Calculated properties

| formula | space group | system | observed | functional | remark | top optical phonon [cm⁻¹] |
|---|---|---|---|---|---|---|
| MgSc2Fe | P4/mmm | (001) in-plane biaxial strain of -2% | - | hybrid DFT (HSE06) | without LO-TO splitting | 294 |
| hcp cadmium | - | at 4.5 GPa | - | DFT (PBEsol) | without LO-TO splitting | 137 |
| LaLuNi4Ga2 | P-6m2 | - | - | DFT (r2SCAN) | without LO-TO splitting | 250 |
| ScPd2Ga | Cmcm | - | - | DFT (PBEsol) | without LO-TO splitting | 261 |
| CsPuCO5 | P63/mmc | - | - | DFT (r2SCAN) | doubtful; without LO-TO splitting | 1478 |
| HfMn2Zn3 | P4/mmm | - | - | hybrid DFT (HSE06) | not the ground state; without LO-TO splitting | 199 |
| BaLa2Co | R-3m | - | - | hybrid DFT (HSE06) | without LO-TO splitting | 146 |
| SrAg2S2 | I4/mmm | - | - | PET-OMAD-S (machine-learned potential) | without LO-TO splitting | 261 |
| GaAlAs2 | P-4m2 | - | - | DFT (r2SCAN) | without LO-TO splitting | 393 |
| ordered Ba0.5Ca0.5Zn2As2 | Cmmm | - | - | SevenNet-0 (machine-learned potential) | without LO-TO splitting | 179 |
| MnNi5Fe2 | I4/mmm | - | - | PET-OMat-S (machine-learned potential) | without LO-TO splitting | 285 |
| C22H8NiO6S12 | P21/c | at 3 GPa | - | r²SCAN+D3(BJ) | without LO-TO splitting | 3256 |
| KInF3 | R-3 | - | - | SevenNet-l3i5 (machine-learned potential) | without LO-TO splitting | 426 |
| orthorhombic SiSe2 | Ibam | +3% biaxial strain in the (001) plane, other dimensions held | unstrained SiSe2 (bulk chain structure of edge-sharing tetrahedra, Ibam): highest zone-centre phonon = 515 cm⁻¹ (Raman) | r²SCAN+D3(BJ) | without LO-TO splitting | 509 |
| Cd7STe6 | R3m | - | - | PET-OMAD-S (machine-learned potential) | without LO-TO splitting | 264 |
| ordered Hf1.5Zr0.5BiP | P3m1 | - | - | PET-OMat-S (machine-learned potential) | without LO-TO splitting | 373 |
| Y3PdAg2 | P4/mmm | - | - | MACE-MPA-0 (machine-learned potential) | without LO-TO splitting | 133 |
| YNi3Al2 | Cmmm | - | - | PET-OMat-S (machine-learned potential) | without LO-TO splitting | 448 |
| TaMo7 | Immm | - | - | PET-MAD-S 1.6 (machine-learned potential) | without LO-TO splitting | 225 |
| RuBi2 | C2/m | - | - | DFT (PBEsol) | without LO-TO splitting | 202 |
| Hf5Co4Ge | P4/mmm | - | - | DFT (PBEsol) | without LO-TO splitting | 192 |
| LaMgGa4 | P6/mmm | - | - | PET-OMAD-S (machine-learned potential) | without LO-TO splitting | 208 |
| BaCu2S2 | I4/mmm | - | - | DFT (PBEsol) | without LO-TO splitting | 301 |
| Ru2CoAl | P4/mmm | - | - | DFT (PBEsol) | without LO-TO splitting | 366 |